{"compound": "Cu4OS", "space_group": "P-43m, no. 215", "system": "+1% [111] uniaxial strain", "method": "PBE", "cell volume per atom [Å3/atom]": 16.3}
{"compound": "Ir2Pt3PdSi3", "space_group": "Amm2, no. 38", "method": "BLYP", "cell volume per atom [Å3/atom]": 15.8}
{"compound": "HfNbTi2Si4", "space_group": "Pmmm, no. 47", "method": "PBEsol", "cell volume per atom [Å3/atom]": 15.3}
{"compound": "L11 PtPd", "system": "(0001)-plane biaxial strain: -3%", "method": "PET-OMat-S (machine-learned potential)", "cell volume per atom [Å3/atom]": 14.9}
{"compound": "Ni3Cu3Sn2", "space_group": "R-3m", "system": "at 10 GPa", "method": "PBE", "cell volume per atom [Å3/atom]": 13.0}
{"compound": "α-Ti", "space_group": "P63/mmc, no. 194", "measured": "volume 17.66 Å³/atom (diffraction)", "method": "optB88-vdW", "cell volume per atom [Å3/atom]": 17.0}
{"compound": "BaAg2Se2", "space_group": "I4/mmm, no. 139", "method": "r2SCAN", "cell volume per atom [Å3/atom]": 25.0}
{"compound": "Ni2SiO4 spinel", "system": "NM calculation", "measured": "Ni2SiO4 (Fd-3m): volume 9.30 Å³/atom (296 K, diffraction)", "method": "PBE", "cell volume per atom [Å3/atom]": 9.5}